DFT results

natrotantite (Na<sub>2</sub>Ta<sub>4</sub>O<sub>11</sub>) was studied in optB86b-vdW, where its volume equals 12.1 Å³ per atom. In experiments on it, the volume is 11.99 Å³/atom (diffraction). Within optB86b-vdW, Cs2CO3 (space group P21/c) is found to have a volume of 20.6 Å³ per atom. Experiment gives it a volume of 21.21 Å³/atom (diffraction). Within HSE06+D3, Nb5Si3 (space group I4/mcm) is found to have a volume of 15.2 Å³ per atom. When it is measured, the volume is 15.91 Å³/atom (diffraction). Mg<sub>10</sub>Si<sub>3</sub>O<sub>14</sub>(OH)<sub>4</sub> (space group No. 34) was studied in LDA, where its volume equals 8.6 Å³ per atom. Measurements on it find a volume of 8.94 Å³/atom (diffraction).